Li4OsO5 (#87) by r2SCAN → formation energy from the elements -1.82 eV atom⁻¹
K3InAs2 (#72) by r2SCAN → formation energy from the elements -0.61 eV atom⁻¹
BaBiO2F (#129) by r2SCANh → atomic volume 18.9 A^3/atom
U3Si (#59) by PBE → atomic volume 19.1 A^3/atom [experiment: U3Si (Pm-3m): volume 20.52 Å³/atom (diffraction)]
PCl2F (#62) by r2SCAN+D4 → mass density 2.01 g cm⁻³, energy relative to competing phases 36 meV/atom
NaLiSb2O6 (P-31m) by HSE06 → net magnetic moment μ 0.00 μB/atom
LiAlO2 (#166) by r2SCAN → K0 152 GPa
MnFeB (#46) by r2SCAN → mass density 7.14 g cm⁻³, energy relative to competing phases 87 meV/atom, cohesive energy Ec 4.92 eV atom⁻¹, D(EF) 0.57 per eV per atom
CaAl2ThO6 (#31) by HSE06 → computed minimum direct energy gap 7.02 eV, mass density 6.71 g cm⁻³
Li3Ni4MnO8 (#1) by r2SCAN → computed minimum direct energy gap 0.41 eV
TaReTe (#216) by r2SCAN → shear modulus 70 GPa, Young's modulus 187 GPa
WF3 (#148) by r2SCAN+U → net magnetic moment μ 0.00 μB/atom